Calculated properties

Compound & Space group & Case & experiment & Functional & Remark & ΔH$_f$ [eV atom⁻¹] \\
\hline
ZrScCu$_2$Si$_2$ & P2$_1$/m & (1+1) SL & - & PBEsol & - & -0.72 \\
BaSb$_2$ & P2$_1$/m & - & - & LDA & doubtful: it includes the strain energy of another functional's geometry & -0.80 \\
Pt$_2$Pd$_2$Fe$_3$Co$_3$ & Pmn2$_1$ & (2+2) SL & - & PBEsol & - & -0.02 \\
Y$_2$PdAl & Amm2 & - & - & PET-OMat-S (machine-learned potential) & - & -0.64 \\
Sc$_2$Hf$_4$AsP & C2/m & (2+2) SL & - & PBEsol & - & -0.74 \\
SnGeSTe & R3m & - & - & r2SCAN & - & -0.20 \\
Pd$_2$S & P6$_3$/mmc & - & - & LDA & - & -0.25 \\
Ir$_2$CoNi & I$\bar{4}$m2 & - & - & HSE06 & - & 0.28 \\
PtSeS & P3m1 & - & - & r2SCAN+D3(BJ) & - & -0.47 \\
CrV2C & Cmcm & - & - & TM & doubtful: it includes the strain energy of another functional's geometry & -0.25 \\
NbS$_2$H & - & ultrathin sheet & - & PET-MAD-S 1.6 (machine-learned potential) & doubtful: it includes the strain energy of another functional's geometry & -0.92 \\
Rb$_2$Sn$_2$AsBi & P3m1 & - & - & vdW-DF & - & -0.43 \\
Zn2STe & I-42d & - & - & PBEsol & - & -0.57 \\
YGa$_2$ & C2/m & - & YGa2 (P6/mmm): formation enthalpy -204.3 kJ/mol, or -0.7058 eV/atom (powder, high-temperature direct synthesis calorimetry) & r2SCAN & - & -0.62 \\
GeAsSe & C2/m & - & - & r2SCAN+D3(BJ) & - & -0.14 \\
Y2H2ClI3 & P3m1 & - & - & rVV10 & - & -1.59 \\
Sr$_2$Fe$_2$Bi$_2$N & C2/m & - & - & PET-OMat-S (machine-learned potential) & not the ground state & -0.37 \\
PtAlIn & P4/nmm & (1+1) SL & - & WC & - & -0.68 \\
MoCoIr2 & P4/mmm & - & - & r2SCAN & - & -0.11 \\
TiTaRuCo$_3$ & R3m & - & - & r2SCAN+rVV10 & doubtful: it includes the strain energy of another functional's geometry & -0.11 \\
CaPd2GeSi & I4mm & - & - & optB88-vdW & doubtful: it includes the strain energy of another functional's geometry & -0.67 \\
CoAlSi & P4/nmm & - & - & SOGGA11 & - & -0.47 \\
SnPbMg$_2$Se$_2$Te$_2$ & P3m1 & (2+2) SL & - & LDA & doubtful: it includes the strain energy of another functional's geometry & -0.60 \\
Au$_3$GaTe$_2$Se$_2$ & Cm & (2+2) SL & - & r2SCAN & - & -0.13 \\
AgCdInS$_3$ & Cm & - & - & HSE06 & - & -0.60 \\
ScInNb$_2$O$_8$ & P2 & (1+1) SL & - & SevenNet-0 (machine-learned potential) & - & -2.57 \\
NbMoW$_6$ & Pmmn & (2+2) SL & - & MS0 & doubtful: it includes the strain energy of another functional's geometry & -0.04 \\
Ti2Co2Ni2GaAl & P-4m2 & - & - & PBEsol & - & -0.58 \\
Cr$_4$AlGa & P4/nmm & (2+2) SL & - & PBEsol & - & -0.09 \\
orthorhombic Ti$_3$Sn & - & - & - & PET-MAD-S 1.6 (machine-learned potential) & - & -0.33 \\
Y$_2$Pt$_4$PbGe & P$\bar{6}$m2 & (2+2) SL & - & PBEsol & - & -0.85 \\
CdSbP & R3m & - & - & LDA & - & 0.19 \\